Task: estimate the GGA-PBE result for an isolated sheet of Pb₃SO₆.
Answer: m_e* 0.59 mₑ

Task: estimate the BLYP result for AuCu₅Sn₆ (No. 12) (+1.5% (010) biaxial strain).
Answer: density of states within about 0.4 eV of the Fermi energy 0.387 states/eV per atom

Experiment gives CsNbO3 (P21/c) a volume of 18.67 Å³/atom (diffraction).
Task: estimate the GGA-PBE result for CsNbO₃ (No. 38).
Answer: cell volume per atom 19.3 Å³ per atom

Q: What does GGA-PBEsol give for Rb₄PdPtC₄ (No. 12) ([010], [100] shear strain component = +1.5%) (remark: doubtful)?
A: The m_e* is 0.35 mₑ.

Task: estimate the GGA-PBEsol result for TiTaCu₂ (No. 47).
Answer: heat of formation 0.03 eV/atom

Task: estimate the optB88-vdW result for an isolated sheet of Bi₂InSbTe₆ (strained +1% along both in-plane axes) (remark: doubtful).
Answer: E_vac − E_VBM 5.30 eV

Q: What does GGA-PBEsol give for Mg₂ZnO₃ (No. 139) (-0.8% (001) biaxial strain)?
A: The static dielectric constant is 13.3.

Task: estimate the r²SCAN result for ordered Cd₀.₂Mg₀.₈S (No. 160).
Answer: crystal density 2.654 g/cm³, mean distance to the closest neighbouring atom 2.456 Å, a-axis lattice constant 4.040 Å, c lattice constant 49.12 Å and average of the 4 shortest interatomic distances from the Mg site 2.454 Å

Q: What does GGA-PBEsol give for HfTeF₂ (No. 123) (-2% (001) biaxial strain)?
A: The strain-induced change in total energy is 15.70 meV per atom and the mean in-plane stress σ_∥ (positive = tensile) is -5.393 GPa.

Task: estimate the GGA-PBEsol result for CoCu (No. 187) (-1.6% (112̄0) biaxial strain).
Answer: net magnetization 0.79 μB/atom

Task: estimate the GGA-PBE result for GaY₃N₄ (No. 215).
Answer: Hill-averaged Poisson ratio 0.369, v_L (polycrystal) 5.724 km s⁻¹, polycrystalline shear wave velocity 2.607 km s⁻¹ and Θ_D (elastic) 342.8 K

Task: estimate the GFN1-xTB (tight binding) result for W2Mo2S5Se3 (Pm) (remark: doubtful).
Answer: m_e* 0.89 mₑ

Task: estimate the GGA-PBEsol result for MnCrB₇C (No. 6).
Answer: heat of formation -0.18 eV/atom

Task: estimate the GGA-PBEsol result for ScHfH₄ (No. 166).
Answer: cell volume per atom 8.6 Å³ per atom

Task: estimate the PBEsol+U result for ordered Ge₀.₅Sn₀.₅O₂ (No. 65).
Answer: computed E_g (direct) 0.334 eV

Q: What does GGA-PBEsol give for TaNb₂P₃ (No. 71)?
A: The crystal density is 8.030 g/cm³, the mean distance to the closest neighbouring atom is 2.481 Å, the a-axis lattice constant is 3.553 Å, the cell parameter along the b axis is 5.012 Å, the c lattice constant is 10.68 Å and the average of the 6 shortest interatomic distances from the P site is 2.513 Å.